Computed values

formula, space group, case, functional, calculated bandgap energy [eV], observed
orthorhombic ordered Ga0.8Al0.2P, Imm2, -, HSE06@PBE, 2.26, -
wurtzite indium antimonide (10-10), -, 15.9 Å thick film, GGA-PBEsol, 0.38, "bulk InSb (F-43m): band gap 0.17 eV (298 K, direct)"
silicon, -, -, B3PW91, 1.72, "band gap 1.12 eV (adamantine, 300 K)"
trigonal CdNiSnZn, P3m1, -, GGA-PBE, 0.00, -
monoclinic ordered ZrGe0.5Si0.5O4, P2/m, -, HSE06@PBE, 3.32, -
Zr2Ti2VN5, Imm2, -, vdW-DF-cx, 0.00, -
orthorhombic indium monosulfide (010), -, 5.3 Å thick film, HSE, 0.00, "bulk InS (orthorhombic, Pnnm): band gap 1.9 eV"
2H-tungsten ditelluride, -, "2D sheet, 2 layers thick", PBE+rVV10L, 1.04, "WTe2 (6-layer polytype, Pmn21): band gap 0.03 eV (film, doped, 2 layers, 10 K, ARPES)"
orthorhombic MnTe2Zn (001), Pnnm, 6.3 Å thick film, GGA-PBE, 0.00, "bulk MnTe2Zn (alloy, F-43m): optical gap 2.0 eV (UV-vis-NIR absorption edge)"
trigonal ordered Ga0.5Al0.5N (11-20), P3m1, 4.7 Å thick film, HSE06@PBE, 2.83, -
trigonal Na6OS5, P31m, -, r²SCAN, 1.33, -
zinc-blende BiTl, -, -, PBEsol+D3, 0.00, -